formula, space group, theory, remark, result, lab value
Hf2Mn3Si, P63/mmc, r²SCAN, the magnetic order is undecided, maximum atomic magnetic moment μ_max 2.68 Bohr magnetons; J_s 0.19 T; absolute value of the spin polarization at E_F 2 %; energy of the lowest non-ferromagnetic order relative to the ferromagnetic state -58 meV per magnetic atom, -
Mn3SiO8, "C2/m, #12", r²SCAN+U, -, maximum atomic magnetic moment μ_max 2.54 Bohr magnetons; J_s 0.00 T; energy of the lowest non-ferromagnetic order relative to the ferromagnetic state -22 meV per magnetic atom, -
SrRu2SiBi2, "P1, #1", r²SCAN, the magnetic order is undecided, maximum atomic magnetic moment μ_max 0.23 Bohr magnetons; J_s 0.00 T; absolute value of the spin polarization at E_F 4 %; energy of the lowest non-ferromagnetic order relative to the ferromagnetic state 3 meV per magnetic atom, -
Ru2O5, Cmmm, r²SCAN, -, maximum atomic magnetic moment μ_max 0.63 Bohr magnetons; J_s 0.00 T; absolute value of the spin polarization at E_F 0.00 %; energy of the lowest non-ferromagnetic order relative to the ferromagnetic state -23 meV per magnetic atom, -
Fe3Ge (iron germanide), "Immm, #71", r²SCAN, -, maximum atomic magnetic moment μ_max 2.75 Bohr magnetons; J_s 1.85 T; absolute value of the spin polarization at E_F 31 %; energy of the lowest non-ferromagnetic order relative to the ferromagnetic state 85 meV per magnetic atom, "Fe3Ge (Ni3Sn type (D019), P63/mmc): saturation moment per atom = 1.65 μB (extrapolated to 0 K); Fe3Ge (Pm-3m): ordered moment = 2.2 μB (for Fe, by magnetisation measurements)"
W2MoO7 (tungsten molybdenum oxide), "P1, #1", r²SCAN+U+rVV10, the magnetic order is undecided, maximum atomic magnetic moment μ_max 1.52 Bohr magnetons; J_s 0.14 T, -
Y2NiSiO6, Pna21, r²SCAN+U, -, maximum atomic magnetic moment μ_max 1.68 Bohr magnetons; J_s 0.00 T; energy of the lowest non-ferromagnetic order relative to the ferromagnetic state -2 meV per magnetic atom, -
Ba3Ni2O5 (barium nickel oxide), "Cmme, #67", r²SCAN+U, -, maximum atomic magnetic moment μ_max 1.50 Bohr magnetons; J_s 0.00 T; energy of the lowest non-ferromagnetic order relative to the ferromagnetic state -132 meV per magnetic atom, -
Cr2SeS, P-6m2, r²SCAN, the magnetic order is undecided, maximum atomic magnetic moment μ_max 3.41 Bohr magnetons; J_s 0.00 T; absolute value of the spin polarization at E_F 0.00 %, -
TiFeAs2 (titanium iron arsenide), "P-3m1, #164", r²SCAN, -, maximum atomic magnetic moment μ_max 2.65 Bohr magnetons; J_s 0.00 T; absolute value of the spin polarization at E_F 0.00 %; energy of the lowest non-ferromagnetic order relative to the ferromagnetic state -93 meV per magnetic atom, -
CrSnSeO4, "P-1, #2", r²SCAN+U+rVV10, -, maximum atomic magnetic moment μ_max 2.37 Bohr magnetons; J_s 0.00 T; energy of the lowest non-ferromagnetic order relative to the ferromagnetic state -65 meV per magnetic atom, -
Cd4Zn7CoMo12O48, "C2, #5", r²SCAN+U, the magnetic order is undecided, maximum atomic magnetic moment μ_max 2.50 Bohr magnetons; J_s 0.01 T; energy of the lowest non-ferromagnetic order relative to the ferromagnetic state 0.0 meV per magnetic atom, -
Ti2OSe2, "P-1, #2", r²SCAN+rVV10, -, maximum atomic magnetic moment μ_max 1.00 Bohr magnetons; J_s 0.03 T; absolute value of the spin polarization at E_F 26 %; energy of the lowest non-ferromagnetic order relative to the ferromagnetic state -8 meV per magnetic atom, -
ZnMnF4 (zinc manganese fluoride), "I41md, #109", r²SCAN+U, -, maximum atomic magnetic moment μ_max 4.23 Bohr magnetons; J_s 0.00 T; energy of the lowest non-ferromagnetic order relative to the ferromagnetic state -9 meV per magnetic atom, -
NiFe2O4, Pma2, r²SCAN+U, -, maximum atomic magnetic moment μ_max 3.96 Bohr magnetons; J_s 0.00 T; energy of the lowest non-ferromagnetic order relative to the ferromagnetic state -197 meV per magnetic atom, "NiFe2O4 (inverse spinel, Fd-3m): ordered moment = 4.73 μB (for Fe, octahedral B site, neutron diffraction); NiFe2O4 (spinel, Fd-3m): saturation magnetisation = 0.339 T (298 K)"
CuCo2Se3 (copper cobalt selenide), "P2/m, #10", r²SCAN+rVV10, -, maximum atomic magnetic moment μ_max 2.06 Bohr magnetons; J_s 0.00 T; absolute value of the spin polarization at E_F 0.00 %; energy of the lowest non-ferromagnetic order relative to the ferromagnetic state -40 meV per magnetic atom, -
Ti2O3 (titanium oxide), "Pbcn, #60", r²SCAN+U, -, maximum atomic magnetic moment μ_max 0.68 Bohr magnetons; J_s 0.00 T; energy of the lowest non-ferromagnetic order relative to the ferromagnetic state -19 meV per magnetic atom, -
LiWN2 (lithium tungsten nitride), "P63/mmc, #194", r²SCAN, the magnetic order is undecided, maximum atomic magnetic moment μ_max 0.17 Bohr magnetons; J_s 0.16 T; absolute value of the spin polarization at E_F 56 %; energy of the lowest non-ferromagnetic order relative to the ferromagnetic state 2 meV per magnetic atom, -
FeVO4 (iron vanadium oxide), "Pc, #7", r²SCAN+U, -, maximum atomic magnetic moment μ_max 3.80 Bohr magnetons; J_s 0.00 T; energy of the lowest non-ferromagnetic order relative to the ferromagnetic state -221 meV per magnetic atom, "FeVO4 (P-1): ordered moment = 4.51 μB (for Fe, the largest of three sites, along the ellipse's major axis, at 2 K, by neutron diffraction)"
TiCu3Au2 intermetallic, "C2/m, #12", r²SCAN, -, maximum atomic magnetic moment μ_max 0.64 Bohr magnetons; J_s 0.00 T; absolute value of the spin polarization at E_F 0.00 %; energy of the lowest non-ferromagnetic order relative to the ferromagnetic state -12.6 meV per magnetic atom, -
Mn2Rh2S5 (manganese rhodium sulfide), "Pca21, #29", r²SCAN+rVV10, -, maximum atomic magnetic moment μ_max 4.06 Bohr magnetons; J_s 0.00 T; energy of the lowest non-ferromagnetic order relative to the ferromagnetic state -182 meV per magnetic atom, -
Sc6Si (scandium silicide), "Cmcm, #63", r²SCAN, -, maximum atomic magnetic moment μ_max 0.53 Bohr magnetons; J_s 0.00 T; absolute value of the spin polarization at E_F 0.00 %, -
Mn2SiC, "R-3m, #166", r²SCAN, -, maximum atomic magnetic moment μ_max 1.82 Bohr magnetons; J_s 0.00 T; energy of the lowest non-ferromagnetic order relative to the ferromagnetic state -161 meV per magnetic atom, -
SrGe2VO6, C2/c, HSEsol, -, maximum atomic magnetic moment μ_max 2.22 Bohr magnetons; J_s 0.00 T; energy of the lowest non-ferromagnetic order relative to the ferromagnetic state -41 meV per magnetic atom, -
NiP2O6, "C2/c, #15", r²SCAN+U, -, maximum atomic magnetic moment μ_max 1.75 Bohr magnetons; J_s 0.00 T; energy of the lowest non-ferromagnetic order relative to the ferromagnetic state -1 meV per magnetic atom, -
VAu2N, P3m1, r²SCAN, the magnetic order is undecided, maximum atomic magnetic moment μ_max 0.44 Bohr magnetons; J_s 0.03 T; absolute value of the spin polarization at E_F 7 %; energy of the lowest non-ferromagnetic order relative to the ferromagnetic state 0.0 meV per magnetic atom, -
ScVAsSe2, "P21/m, #11", r²SCAN+rVV10, -, maximum atomic magnetic moment μ_max 2.36 Bohr magnetons; J_s 0.00 T; absolute value of the spin polarization at E_F 0.00 %; energy of the lowest non-ferromagnetic order relative to the ferromagnetic state -93 meV per magnetic atom, -
Hf3ZrCrFeAl6, Pm, r²SCAN, -, maximum atomic magnetic moment μ_max 2.99 Bohr magnetons; J_s 0.00 T; absolute value of the spin polarization at E_F 0.00 %; energy of the lowest non-ferromagnetic order relative to the ferromagnetic state -85 meV per magnetic atom, -
FeAs, P63/mmc, r²SCAN, -, maximum atomic magnetic moment μ_max 2.49 Bohr magnetons; J_s 0.00 T; absolute value of the spin polarization at E_F 0.00 %; energy of the lowest non-ferromagnetic order relative to the ferromagnetic state -68.8 meV per magnetic atom, "FeAs (MnP type, Pnma): ordered moment = 0.51 μB (for Fe, double helix)"
MoMn5C3 (molybdenum manganese carbide), "Cm, #8", GGA-PBEsol, -, maximum atomic magnetic moment μ_max 1.53 Bohr magnetons; J_s 1.00 T; absolute value of the spin polarization at E_F 22 %; energy of the lowest non-ferromagnetic order relative to the ferromagnetic state 25 meV per magnetic atom, -
Fe2O(AsO4), C2/c, r²SCAN+U, -, maximum atomic magnetic moment μ_max 3.95 Bohr magnetons; J_s 0.00 T; energy of the lowest non-ferromagnetic order relative to the ferromagnetic state -56 meV per magnetic atom, -
Pd4Ru5O12, P2/m, r²SCAN, -, maximum atomic magnetic moment μ_max 0.73 Bohr magnetons; J_s 0.00 T; absolute value of the spin polarization at E_F 0.00 %, -